Simulation summary

## InAl₅N₆ in P31m
DFT-PBE results
computed minimum vertical band gap: 2.929 eV

## MgCrO₄ in I4₁/amd
DFT (LDA) results
computed band gap Eg: 1.94 eV

## CrTiHfN₃ in I4mm
SCAN results
enthalpy of formation: -1.63 eV atom⁻¹

## InGaAlN3 in P3m1, at 3 GPa
DFT-PBE results
cell volume per atom: 12.5 Å3/atom

## ordered PtGe₀.₅Si₀.₅ in Pmma
DFT-r2SCAN results
longest Ge bond length in the first coordination shell: 2.593 Å

## Cu₂CdSnO₄ in P312, +2% biaxial strain in the (10-10) plane
MACE-MPA-0 (machine-learned potential) results
strain energy per atom: 7.154 meV/atom
average in-plane stress (tensile positive): 3.882 GPa

## BaN2 in I4/mmm
PET-OMAD-S (machine-learned potential) results
lowest ω_opt(Γ) (< 0 if imaginary): 218.6 1/cm

## GeSb₂Te₄, sheet, +2% biaxial strain in its plane
rSCAN results
computed band gap Eg: 0.31 eV

## Cd₆S₅Se in P4̄m2
DFT-PBEsol results
elastic constant C13: 53.34 GPa
elastic constant C33: 72.05 GPa
elastic constant C44: 25.25 GPa
Poisson's ratio (Voigt–Reuss–Hill average): 0.369
aggregate compressional wave velocity VP: 4.063 km/s
transverse sound velocity vt of the polycrystalline aggregate: 1.852 km/s

## Ba2ZrTiO6 in P4/mmm, -2% uniaxial strain along [110]
PET-OMAD-S (machine-learned potential) results
strain energy per atom: 4.723 meV/atom
uniaxial tensile stress (negative in compression): -5.740 GPa

## GaAlPSb in Pmm2, +2.25% shear strain between [010] and [001]
DFT-PBEsol results
remark: doubtful: the gap is so narrow that the bands may be inverted
conduction-band effective mass: 0.15 m_e

## dhcp Pd
DFT-PBEsol results
cell volume per atom: 14.6 Å3/atom
expt.: Pd (Fm-3m): volume 14.71 Å³/atom (diffraction)